## SnSiO₄ [#4]
r2SCAN meta-GGA results
calculated lowest direct band-gap energy E_dir: 3.750 eV

## 1T-SnSSe, +0.5% biaxial strain in the (0001) plane
PBE+D3(BJ) results
calculated lowest direct band-gap energy E_dir: 1.095 eV

## orthorhombic-I HfO₂ [#61]
DFT-LDA results
calculated lowest direct band-gap energy E_dir: 3.851 eV
lab value: HfO2 (monoclinic, P21/c): smallest direct gap 5.61 eV (powder, 300 K, diffuse reflectance)

## In3TeSeS [Cm], at 1.5 GPa
HSE06@PBE results
calculated lowest direct band-gap energy E_dir: 0.956 eV

## SrCaTi₂O₆ [#65], +1% biaxial strain in the (001) plane
HSE03 results
calculated lowest direct band-gap energy E_dir: 3.372 eV

## Al₂TaNbO₈ [#30], +0.75% biaxial strain in the (100) plane
HSE06@PBE results
calculated lowest direct band-gap energy E_dir: 5.016 eV

## CsCl-type RbI [#221], +2% biaxial strain in the (001) plane, other dimensions held
GW (G₀W₀@PBE) results
calculated lowest direct band-gap energy E_dir: 5.655 eV
lab value: unstrained RbI (rocksalt, Fm-3m): band gap 6.1 eV

## YNbO₄ [#115], at 4 GPa
GW (G₀W₀@PBE) results
calculated lowest direct band-gap energy E_dir: 3.149 eV
lab value: YNbO4 (C2/c) at ambient pressure: band gap 4.1 eV (powder, absorption edge and luminescence excitation)

## Zn₆SSe₃Te₂ [#156], at 3 GPa
GLLB-SC results
calculated lowest direct band-gap energy E_dir: 0.997 eV

## WMoTe₄, 2D slab, +1.2% biaxial strain in its plane
HSE03 results
calculated lowest direct band-gap energy E_dir: 1.390 eV

## Cu₂PbZrS₄ [#6]
HSEsol results
calculated lowest direct band-gap energy E_dir: 0.908 eV

## HfSn₃O₈ [#65]
GW (G₀W₀@PBE) results
calculated lowest direct band-gap energy E_dir: 2.073 eV